LAK run on SiC in P-4m2, tetragonal finished: near-Fermi-level density of states (DOS, window half-width ≈ 0.2 eV) = 0.235 states/eV per atom
LDA run on Cs4RbKSb2 in P-6m2, hexagonal finished: formation energy per atom = -0.57 eV atom⁻¹
r²SCAN run on Cs2PbTe2 in Ibam, orthorhombic finished: calculated energy band gap = 1.95 eV
HSE run on Ti2WMoSe8 in Cm, monoclinic finished: calculated energy band gap = 0.00 eV
GGA-PBEsol run on AuAgPd2In2 in P3m1, trigonal finished: formation energy per atom = -0.33 eV atom⁻¹
GGA-PBEsol run on CoPt7 in I4/mmm, tetragonal, -0.8% isotropic strain within the (001) plane finished: volume = 14.4 A^3/atom
r²SCAN run on LaCoPdSb2 in P4/nmm, tetragonal finished: formation energy per atom = -0.79 eV atom⁻¹
GGA-PBEsol run on MnFe2PdNi2 in Pmmm, orthorhombic, at 4.5 GPa finished: d_max from Pd to its first coordination shell = 2.583 Å, volumetric change = -2.245 %
LDA run on CaGeAs2 in I-42d, tetragonal, at 0.5 GPa finished: volume = 24.0 A^3/atom
rVV10 run on C6Cl4S4 in P21/c finished: formation energy per atom = 0.08 eV atom⁻¹
SevenNet-0+D3(BJ) (machine-learned potential) run on SPF3 in Pnma (remark: doubtful: it relaxed to a cell whose proportions differ from the given one's by over 8%) finished: bulk modulus K = 12 GPa
GGA-PBEsol run on BaSmPt4 in F-43m finished: formation energy per atom = -0.84 eV atom⁻¹
HSE run on scheelite SrWO4, uniaxial strain ε = -3% along [110] finished: c = 12.10 Å, density = 6.310 g/cm^3, mean nearest-neighbour (NN) spacing = 1.912 Å, shortest O–neighbor distance in the first coordination shell = 1.780 Å, d_max from O to its first coordination shell = 1.787 Å, mean lateral strain ε_lat = 0.906 %; vs observed: unstrained SrWO4 (I41/a): a = 5.414, c = 11.93 Å (powder, X-ray diffraction); unstrained SrWO4 (tetragonal, I41/a): density 6.372 g/cm³ (X-ray)
r²SCAN run on SrZrO3 in Cmcm, orthorhombic, at 2.5 GPa finished: unit cell dimension a = 8.137 Å, unit-cell parameter b = 8.241 Å, c = 8.205 Å, density = 5.476 g/cm^3, mean nearest-neighbour (NN) spacing = 2.187 Å, shortest Zr–neighbor distance in the first coordination shell = 2.087 Å; vs observed: SrZrO3 (perovskite, Pnma) at ambient pressure: density 5.458 g/cm³ (from unit-cell volume)
HSE run on hexagonal C40 TiSi2, (10-10) biaxial strain, ε_∥ = +2%, ε_⊥ = 0 finished: near-Fermi-level density of states (DOS, window half-width ≈ 0.2 eV) = 0.317 states/eV per atom, strain energy per atom = 14.28 meV/atom, average in-plane stress (σ_xx + σ_yy)/2 (tensile > 0) = 7.924 GPa
HSE12s run on VAu4 in C2/m, monoclinic finished: calculated energy band gap = 0.00 eV